Crystal; Symmetry; System; experiment; Theory; Remark; Result
ferroelectric orthorhombic HfO2; -; +0.5% uniaxial strain along [100]; unstrained HfO2 (monoclinic, P21/c): smallest direct gap 5.61 eV (powder, 300 K, diffuse reflectance); HSE06; -; calculated smallest direct gap 6.321 eV
orthorhombic zirconium tantalum niobium germanide (Zr2TaNbGe2); Immm; -; -; r2SCAN+SOC; -; volume 18.6 Å³ per atom
tetragonal ordered Cd0.5Zn0.5Te; P-4m2; -; -; TM; -; energy relative to the R3m structure -9.27 meV/atom
CdZn6S7; R3m; +5.4% shear strain between [11-20] and [0001]; -; r²SCAN; without LO-TO splitting; highest zone-center phonon 347 cm⁻¹
K2TeCl4; I4/mmm; -; -; r²SCAN; -; lowest optical phonon at the zone centre (negative if imaginary) 51.94 cm⁻¹
trigonal lithium yttrium telluride (LiYTe2); P-3m1; -; -; rSCAN; -; volume 28.9 Å³ per atom
monoclinic ordered MoSi0.5Ge0.5; P2/m; -; -; HSE06; -; volume 14.7 Å³ per atom
tetragonal intermetallic BaZnGa2Al; I-4m2; -; -; SevenNet-0 (machine-learned potential); -; "shear modulus (Hill average) 10.76 GPa; Young's modulus (Hill average) 29.70 GPa; elastic constant C11 57.64 GPa; elastic constant C12 27.41 GPa; elastic constant C13 35.55 GPa; elastic constant C33 62.08 GPa"
tetragonal molybdenum boride (MoB); I41/amd; -; -; HSE12; without LO-TO splitting; highest zone-center phonon 692 cm⁻¹
rhombohedral potassium cadmium tin bromide (K2CdSnBr6); R3; -; -; AM05; -; formation energy -1.35 eV per atom
tetragonal lanthanum titanium aluminum carbide (LaTi2AlC); P4/mmm; -; -; HSE06; -; "elastic constant C44 31.71 GPa; Poisson's ratio (Hill average) 0.284; longitudinal speed of sound in a polycrystal 6.081 km/s; transverse speed of sound in a polycrystal 3.338 km/s; elastic Debye temperature 417.2 K"
orthorhombic intermetallic La2ScSn2; Immm; -; -; PET-OMAD-S (machine-learned potential); -; volume 29.4 Å³ per atom
monoclinic ordered ZnGa0.5Al0.5; C2/m; at 12 GPa; -; MACE-MPA-0 (machine-learned potential); -; volume 14.4 Å³ per atom
Ti2PdPtZn2In2; P-4m2; -; -; PBEsol; -; formation energy -0.40 eV per atom
tetragonal FGdS; P4/nmm; -; -; r²SCAN; -; lowest optical phonon at the zone centre (negative if imaginary) 86.70 cm⁻¹
monoclinic Ag2O6PV; C2/m; +2% biaxial strain in the (010) plane, other dimensions held; -; v2-sregTM; -; calculated band gap 1.93 eV